First-principles data

monoclinic Tl$_{2}$MnO$_{3}$ in P2$_{1}$/m; r2SCAN+U; volume 19.8 A^3/atom
Fr3AlCl6 in C2/m; r2SCAN+rVV10; formation enthalpy -2.15 eV atom⁻¹
Ge5Sb2Te5 in Cm; r2SCAN+D4; volume 28.4 A^3/atom
tetragonal BaZnBi$_{2}$ in I4/mmm; r2SCAN+rVV10; magnetic moment 0.00 μB per atom
orthorhombic Be$_{2}$PI in Pmmn; r2SCAN+rVV10; crystal density 3.57 g/cm3; ΔE vs. competing phases 64 meV per atom; cohesive energy per atom 3.58 eV atom⁻¹
inverse spinel Mg2TiO4 in Imma; r2SCAN+rVV10; magnetic moment 0.00 μB per atom
cubic NaScS$_{2}$ in Fd-3m; r²SCAN; volume 19.9 A^3/atom
perovskite-type LuRh$_{3}$B; r²SCAN; largest atomic magnetic moment 0.15 Bohr magnetons; saturation magnetic polarisation J$_{s}$ 0.07 T; magnitude of the spin polarisation P at the Fermi energy 7 %; min(E$_{non}$-FM) − E$_{FM}$ 2 meV per magnetic atom
orthorhombic CrSnF$_{8}$ in Cmmm; r2SCAN+rVV10; formation enthalpy -2.67 eV atom⁻¹
cubic Pd$_{3}$Pb in Pm-3m; r²SCAN; formation enthalpy -0.31 eV atom⁻¹ [experimental value: formation enthalpy -118 kJ/mol (give or take 0.032, by direct synthesis calorimetry)]
hexagonal ScPt$_{2}$Si in P6$_{3}$/mmc; r²SCAN; magnetic moment 0.00 μB per atom
triclinic Mn$_{5}$Ti$_{7}$O$_{16}$ in P-1; r2SCAN+U; volume 11.6 A^3/atom
tetragonal PrThAsTe in P4/mmm; r2SCAN+rVV10; volume 29.5 A^3/atom
monoclinic K$_{2}$BeAs$_{2}$ in C2/c; HSEsol; calculated E$_{g}$ 1.74 eV
monoclinic Na$_{3}$BaNbO$_{5}$ in C2/m; r2SCAN+rVV10; modulus of elasticity in shear 30 GPa; elastic modulus 78 GPa
Sr2CuO2F2 in Cmce; r²SCAN; magnetic moment 0.00 μB per atom
tetragonal KSrFeH$_{7}$ in P-4, spin polarization neglected; r²SCAN; volume 11.5 A^3/atom
CrZrF6 in P-1; r2SCAN+U; crystal density 3.35 g/cm3; ΔE vs. competing phases 35 meV per atom
rhombohedral Pa$_{2}$Cu in R-3m; optB86b-vdW; volume 21.4 A^3/atom
tetragonal Cs$_{2}$GeBr$_{4}$ in I4/mmm; r²SCAN; magnetic moment 0.00 μB per atom
tetragonal Cs$_{2}$CuInBr$_{6}$ in I4/mmm; HSEsol; calculated direct band gap 1.71 eV; crystal density 4.88 g/cm3
Ca3MoO5 in P1; r2SCAN+U; formation enthalpy -2.85 eV atom⁻¹
rhombohedral Hf$_{2}$VMo$_{3}$ in R-3m; GGA-PBE; bulk modulus B 187 GPa
LiCa in Pm-3m; r²SCAN; volume 32.1 A^3/atom